[HSE06] ZrNH (F-43m), (110) surface, 7.0 Å film: calculated direct gap E_g,dir = 2.549 eV
[HSEsol] ordered In0.5Ga0.5Sb (Pmn21): calculated direct gap E_g,dir = 0.322 eV [expt.: In0.5Ga0.5Sb (alloy, F-43m): band gap 0.43 eV]
[HISS] scheelite-type MoCaO4: calculated direct gap E_g,dir = 5.795 eV [expt.: band gap 3.79 eV (tetragonal scheelite, powder, UV-vis diffuse reflectance)]
[PBEsol] GaIn4As4Sb (Cm), (010)-oriented surface, 8.6-Å-thick slab: calculated direct gap E_g,dir = 0.883 eV
[N12-SX] Mg2C3 (C2/m), (100)-oriented surface, 4.7-Å-thick slab: calculated direct gap E_g,dir = 2.670 eV
[HSEsol] BiF2Cl (Cmcm): calculated direct gap E_g,dir = 4.543 eV
[HISS+SOC] Ag3RbTe2 (C2/m), (110)-oriented surface, 4.3-Å-thick slab: calculated direct gap E_g,dir = 2.887 eV
[vdW-DF2] Hg2Cd3S4Te (Imm2), (010)-oriented surface, 8.5-Å-thick slab: calculated direct gap E_g,dir = 0.370 eV